Simulation summary

Li2TaNbO6 [#146], -2.4% biaxial strain in the (0001) plane by PBE -> E_strained − E_unstrained 9.029 meV atom⁻¹, average in-plane stress (tensile positive) -5.664 GPa
Ca6SnO8 [Fm-3m] by PBE -> electron effective mass m* 0.42 m0
InAl2Sb3 [#156], +1% uniaxial strain along [0001] by GW (G0W0@PBE) -> theoretical minimum direct band gap 1.181 eV
tetragonal BaTiO3 [P4mm], -3% biaxial strain in the (100) plane by SevenNet-0 (machine-learned potential) -> mean atomic volume 13.1 Å³ per atom [measured: unstrained BaTiO3 (P4mm): volume 12.85 Å³/atom (diffraction)]
CuAl5 [#59], at 1.5 GPa by LDA -> average DOS within approximately ±0.4 eV of the Fermi level 0.387 states/eV per atom
Na2FeP2O7 [#113] by PBE+U -> enthalpy of formation -2.52 eV per atom
Li4Fe3NiO8 [#166] by PBEsol (remark: doubtful) -> average DOS within approximately ±0.4 eV of the Fermi level 0.646 states/eV per atom, spin polarisation of the electronic states near the Fermi level -62.09 %
Pt2Si3C3Sn2 [#160] by r2SCAN -> average DOS within approximately ±0.2 eV of the Fermi level 0.196 states/eV per atom
Si2GeN4 [#11], +1% uniaxial strain along [010] by PBE (remark: doubtful) -> electron effective mass m* 0.44 m0
alpha-cristobalite silicon(IV) oxide [#92] by HSE06@PBE -> theoretical minimum direct band gap 7.334 eV [measured: SiO2 (P42/mnm): optical gap 8.75 eV (single crystal, 290 K, optical absorption threshold)]
ThCo2H2 [#191] by r2SCAN -> theoretical density 10.55 g/cc, mean distance to the closest neighbouring atom 1.949 Å, unit-cell parameter a 4.178 Å, unit-cell edge length c 3.665 Å, average nearest-neighbor distance at the 2-coordinate Co site 1.833 Å
Hf4ZrS10, two-dimensional (2D) nanosheet, +1% uniaxial strain in its plane, at right angles to a shortest lattice vector by LDA -> EA 5.45 eV